Simulation summary

## NbMo3 (space group Cmmm), [010] axis strained uniaxially by +2%
r²SCAN results
volume: 16 Å³/atom

## platinum (space group Fm-3m), biaxially strained by -1.2% in the (111) plane
BLYP results
volume: 16 Å³/atom
experimental value: unstrained Pt (Fm-3m): volume 15.09 Å³/atom (diffraction)

## Sc2InAl2N5 (space group C2/m), -1% biaxial strain in the (010) plane
PET-OMat-S (machine-learned potential) results
volume: 10 Å³/atom

## Zr2GeSiO8 (space group P3)
GGA-PBEsol results
volume: 24 Å³/atom

## MgCd4SSe4 (space group Imm2)
PET-MAD-S 1.6+D3(BJ) (machine-learned potential) results
volume: 27 Å³/atom

## Ba3In2O5Cl2 (space group I4/mmm)
GGA-PBEsol results
volume: 19 Å³/atom
experimental value: volume 18.64 Å³/atom (diffraction)

## elpasolite K2NaCrF6
GGA-PBE results
volume: 15 Å³/atom
experimental value: volume 14.17 Å³/atom (293 K, diffraction)

## InAlSb2 (space group P3m1)
GGA-PBEsol results
volume: 32 Å³/atom

## AuAlO2 (space group R-3m), at 1.5 GPa
GGA-PBE results
volume: 11 Å³/atom

## SrTiO2Se (space group Pmm2)
PET-OMat-S (machine-learned potential) results
volume: 18 Å³/atom

## ScPb2SbO6 (space group P4/mmm), at 4 GPa
GGA-PBE results
volume: 13 Å³/atom

## AlCu (space group P-1), -2% uniaxial strain along [001]
r²SCAN results
volume: 14 Å³/atom
experimental value: unstrained AlCu (C2/m): volume 14.03 Å³/atom (diffraction)

## 2H-germanium
Tersoff (force field) results
volume: 23 Å³/atom
experimental value: Ge (Fd-3m): volume 22.64 Å³/atom (298 K, diffraction)

## PbSn2SSe2 (space group P-3m1)
optB86b-vdW results
volume: 27 Å³/atom

## niobium nitride (space group P63mc)
GGA-PBE results
volume: 13 Å³/atom
experimental value: NbN (Fm-3m): volume 10.52 Å³/atom (diffraction)

## Mo4S5Se3 (space group Cm), biaxially strained by -1.2% in the (100) plane
PET-MAD-S 1.6+D3(BJ) (machine-learned potential) results
volume: 18 Å³/atom

## Tl6SiGeF14 (space group Cmmm)
r²SCAN results
volume: 17 Å³/atom

## Li2RhGaO4 (space group P-3m1)
PET-OMAD-S+D3(BJ) (machine-learned potential) results
volume: 11 Å³/atom

## SiSn (space group R3m)
r²SCAN results
volume: 27 Å³/atom

## CdZnSeTe (space group R3m), biaxially strained by -2.4% in the (10-10) plane
PET-OMat-S (machine-learned potential) results
volume: 29 Å³/atom

## TiCoNi2Al2 (space group Amm2)
AM05 results
volume: 12 Å³/atom

## niobium dioxide (space group I41/a)
PET-OMat-S (machine-learned potential) results
volume: 12 Å³/atom

## Cd3MnAs2I2 (space group P3m1), [1-100] axis strained uniaxially by +1%
GGA-PBEsol results
volume: 32 Å³/atom

## HfZrSnSe6 (space group P3m1)
r2SCAN+D3(BJ) results
volume: 26 Å³/atom